Calculated properties

Calculations on cubic BaFeO3 in Pm-3m, No. 221 (+2.4% axial strain along [001] at fixed cross-section) with TM yield a net spin moment of 0.71 μ_B/atom. Experimentally, unstrained BaFeO3 (cubic perovskite, Pm-3m) has a saturation moment per atom of 0.7 μB (powder, in a saturating field, magnetisation).
Calculations on VPt3 in P6_3/mmc, No. 194 with HSE06 hybrid DFT yield a net spin moment of 0.28 μ_B/atom. Experimentally, VPt3 (Pm-3m) has a saturation moment per atom of 0.025 μB (4.2 K, high-field magnetization to 150 kOe).
Calculations on BaMnAs in P4/nmm, No. 129 (under 4.5 GPa pressure) with PBEsol+SOC yield a net spin moment of 0.63 μ_B/atom.
Calculations on eriochalcite (H4CuO2Cl2) with LDA+U yield a net spin moment of 0.11 μ_B/atom.
Calculations on SrIrPdO6 in P312, No. 149 with DFT (PBEsol) yield a net spin moment of 0.32 μ_B/atom.
With r2SCAN-L, we obtain for Fe2Ni7 in P-62m, No. 189 (under biaxial strain of +2.4% in the (10-10) plane) a net spin moment of 1.11 μ_B/atom.
Calculations on Mn2CoGe in P4/mmm (-3% biaxial strain in the (001) plane) with PBEsol+SOC yield a net spin moment of 1.17 μ_B/atom. Experimentally, unstrained Mn2CoGe (F-43m) has a saturation moment per atom of 0.7475 μB (polycrystal, 5 K, SQUID).
Calculations on CrIBr2 in C2, No. 5 (ferromagnetic configuration) with HSE06 hybrid DFT yield a net spin moment of 0.75 μ_B/atom.
Calculations on CrMn2Ir in Fm-3m with DFT (PBEsol) (remark: doubtful) yield a net spin moment of 1.20 μ_B/atom.
Calculations on CrHf2NbN4 in C2/m, No. 12 with BLYP yield a net spin moment of 0.26 μ_B/atom.
With HSE06 hybrid DFT, we obtain for NiB2O4 in C2/c, No. 15 (two-up, two-down spin sequence) a net spin moment of 0.00 μ_B/atom.
With r2SCAN meta-GGA, we obtain for TiMoTaO6 in P-31c, No. 163 (uniaxial [11-20] strain of -3%) a net spin moment of 0.33 μ_B/atom.